DFT results

Q: What does PBEsol give for AlH3 (R-3c) (+2% biaxial strain in the (10-10) plane, other dimensions held)?
A: The mean distance to the nearest neighbour is 1.729 Å, the shortest distance from Al to its first shell of neighbours is 1.725 Å and the longest distance from Al to its first shell of neighbours is 1.736 Å.

Task: estimate the r²SCAN result for NbWGe4 (P4/mmm) (on the lattice of VWGe4).
Answer: theoretical band gap 0.00 eV

Q: What does SCAN give for K4BeP2 (R-3m) (remark: doubtful: it includes the strain energy of another functional's geometry)?
A: The energy of formation is -0.52 eV per atom.

Q: What does PBEsol give for TiNb3 (P4/mmm)?
A: The volume is 17.2 Å³ per atom.

Task: estimate the GLLB-SC result for NaNCO (R3m) (+2% biaxial strain in the (0001) plane).
Answer: theoretical smallest direct gap 8.440 eV

Task: estimate the PBEsol result for calcium carbide (CaC2) (I4/mmm) (+0.8% biaxial strain in the (100) plane).
Answer: lattice constant c 6.386 Å, density 2.277 g/cm³, mean distance to the nearest neighbour 1.696 Å, shortest distance from Ca to its first shell of neighbours 2.561 Å, longest distance from Ca to its first shell of neighbours 2.778 Å and strain normal to the (100) plane -0.367 %
As measured, unstrained CaC2 (tetragonal, I4/mmm) has c = 6.37 Å and a density of 2.22 g/cm³ (298 K).

Q: What does PBEsol give for barium sulfide (BaS) (Fm-3m) (on the lattice of SrS)?
A: The Poisson's ratio (Hill average) is 0.360.

Q: What does PBEsol give for InAl2P2Sb (I-4m2)?
A: The transverse speed of sound in a polycrystal is 2.974 km/s and the elastic Debye temperature is 338.2 K.

Task: estimate the GW (G0W0 from PBE) result for beta-magnesium arsenide (P-3m1).
Answer: theoretical smallest direct gap 1.647 eV
Experiment gives Mg3As2 (cubic, Ia-3) a band gap of 2.6 eV.

Q: What does HSE06@PBE give for Ga2AlSb3 (I-4m2)?
A: The theoretical smallest direct gap is 1.019 eV.

Task: estimate the PW91 result for zinc-blende magnesium selenide.
Answer: theoretical band gap 2.65 eV
Experimentally, MgSe (F-43m) has a band gap of 4.05 eV (zinc blende, 300 K).

Task: estimate the PET-OMAD-S (machine-learned potential) result for CsCl-type ruthenium monosilicide.
Answer: bulk modulus 250 GPa

Q: What does PET-OMAD-S (machine-learned potential) give for ZrNb2B6 (R-3m)?
A: The bulk modulus is 252 GPa.

Q: What does PBE give for wurtzite indium nitride (P63mc) (+1.5% biaxial strain in the (0001) plane)?
A: The volume is 16.6 Å³ per atom.
In the lab, unstrained InN (P63mc) shows a volume of 15.39 Å³/atom (diffraction).

Task: estimate the LDA result for ScInN2 (R-3m).
Answer: bulk modulus 212 GPa

Task: estimate the PBEsol result for sodium (Na) (P63/mmc).
Answer: volume 36.4 Å³ per atom
Experiment gives it a volume of 37.81 Å³/atom (5 K, diffraction).

Task: estimate the HSE06 result for ZnTe (F-43m).
Answer: theoretical band gap 2.25 eV
As measured, it has a band gap of 2.2 eV (approximate).

Q: What does HSE06 give for Sc2AlN3 (Immm)?
A: The theoretical band gap is 1.57 eV.

Task: estimate the PBEsol result for Hf2ZrTaN4 (I-4m2).
Answer: density 12.66 g/cm³, mean distance to the nearest neighbour 2.231 Å, lattice constant a 4.480 Å, lattice constant c 8.958 Å and mean distance from the Ta site to its 6 nearest neighbours 2.240 Å

Q: What does RPBE give for hexagonal yttrium oxysulfide (P-3m1)?
A: The volume is 16.9 Å³ per atom.

Q: What does PET-OMAD-S (machine-learned potential) give for titanium (Ti) (Fm-3m)?
A: The volume is 16.7 Å³ per atom.
When Ti (P63/mmc) is measured, the volume is 17.66 Å³/atom (diffraction).

Q: What does SCAN give for SnSi3 (P-4m2)?
A: The energy of formation is 0.14 eV per atom.

Q: What does PBEsol give for Li2ICl (P4/mmm)?
A: The highest zone-centre vibration of the computed cell is 422.8 cm⁻¹.

Q: What does PBEsol give for TiOS (P213) (on the lattice of ZrOS)?
A: The mean electron mass is 1.63 electron masses.

Task: estimate the HSE06 result for In2BPAs2 (I-4m2).
Answer: theoretical band gap 0.69 eV

Q: What does WC give for fcc La (Fm-3m)?
A: The density of states within about 0.2 eV of the Fermi level is 1.703 states/eV per atom and the mean Fermi velocity is 4.671 10⁵ m/s.

Task: estimate the SCAN result for InAl2Sb3 (I-4m2).
Answer: volume 31.0 Å³ per atom

Task: estimate the PBE+D4 result for zinc-blende HgSe (F-43m) (at 8 GPa).
Answer: theoretical band gap 0.00 eV
Measurements on HgSe (F-43m) at ambient pressure find a band gap of 0.0 eV (zero-gap material).

Task: estimate the PBEsol result for zinc-blende aluminum arsenide (F-43m).
Answer: mean lattice thermal conductivity at 300 K 73.40 W/(m K) and mean lattice thermal conductivity at 300 K with a single isotope of each element 73.40 W/(m K)
Experimentally, it has a thermal conductivity of 0.8 W/(cm K), or 80 W/(m K) (zincblende).

Task: estimate the RPBE result for NbTiMo2 (Fm-3m).
Answer: density of states within about 0.2 eV of the Fermi level 1.077 states/eV per atom and mean Fermi velocity 5.122 10⁵ m/s

Task: estimate the PBEsol result for CaNi2Si2 (I4/mmm).
Answer: elastic constant C33 185.0 GPa, elastic constant C44 67.89 GPa, Poisson's ratio (Hill average) 0.284, longitudinal speed of sound in a polycrystal 6.368 km/s, transverse speed of sound in a polycrystal 3.500 km/s and elastic Debye temperature 471.7 K

Q: What does PBEsol give for zinc-blende ZnSe?
A: The bulk modulus is 66 GPa.
In the lab, it shows a bulk modulus of 62.4 GPa.